Calculated properties

Compound & Space group & lab value & Method & Volume [Å3/atom] \\
\hline
HgInSCl & R3m & - & r²SCAN+rVV10 & 27 \\
Ca-Rh-Al compound Ca$_{2}$RhAl & R3m & - & r²SCAN+rVV10 & 28 \\
Li2AlBr5 & Pnnm & - & r²SCAN+rVV10 & 29 \\
Mg-Ni-Ir compound Mg$_{8}$NiIr$_{2}$ & C2/m & - & DFT (r2SCAN) & 17 \\
magnesium silicide Mg$_{9}$Si$_{5}$ & R-3c & - & DFT (r2SCAN) & 19 \\
C$_{16}$H$_{14}$N$_{2}$O$_{3}$S & P-1 & - & r²SCAN+rVV10 & 10 \\
HgSe & Pm-3n & HgSe (F-43m): volume = 27.98 Å³/atom (diffraction) & r²SCAN+rVV10 & 36 \\
rubidium plutonium tin chloride RbPuSnCl$_{6}$ & P312 & - & r²SCAN+U & 36 \\
La$_{6}$P$_{3}$TeS$_{2}$ & C2/m & - & r²SCAN+rVV10 & 28 \\
hafnium rhodium carbide Hf$_{2}$Rh$_{6}$C & Fm-3m & - & DFT (r2SCAN) & 14 \\
thallium calcium cerium sulfide Tl$_{2}$CaCeS$_{4}$ & P2/m & - & r²SCAN+rVV10 & 26 \\
potassium silver manganese chloride K$_{2}$AgMnCl$_{5}$ & Cmc2$_{1}$ & - & r²SCAN+U+rVV10 & 25 \\
cesium ytterbium indium iodide Cs$_{2}$YbInI$_{6}$ & Fm-3m & - & r²SCAN+rVV10 & 46 \\
magnesium indium nitride Mg$_{2}$InN & P6$_{3}$/mmc & - & DFT (r2SCAN) & 17 \\
indium tin selenide In$_{2}$SnSe$_{4}$ & C2/m & - & r²SCAN+rVV10 & 27 \\
BaCuScTe$_{2}$S & Cmcm & - & r²SCAN+rVV10 & 26 \\
Hf$_{4}$PTe$_{5}$ & C2/m & - & r²SCAN+rVV10 & 26 \\
Rb$_{2}$MnTeO$_{6}$ & P-31c & - & r²SCAN+U & 15 \\
Pt-Zn-In compound Pt$_{9}$ZnIn$_{2}$ & P4/mmm & - & DFT (r2SCAN) & 16 \\
Hf3Ga4 & Cmcm & - & DFT (r2SCAN) & 18 \\
rubidium silver titanium selenide Rb$_{2}$Ag$_{2}$TiSe$_{4}$ & C222 & - & r²SCAN+rVV10 & 28 \\
yttrium boride YB & P4/mmm & - & DFT (r2SCAN) & 18 \\
Sc-Cu-Ga compound ScCu$_{2}$Ga$_{2}$ & Immm & - & DFT (r2SCAN) & 15 \\
Sc-Co-Zn compound Sc$_{3}$CoZn$_{2}$ & P4/mmm & - & DFT (r2SCAN) & 18 \\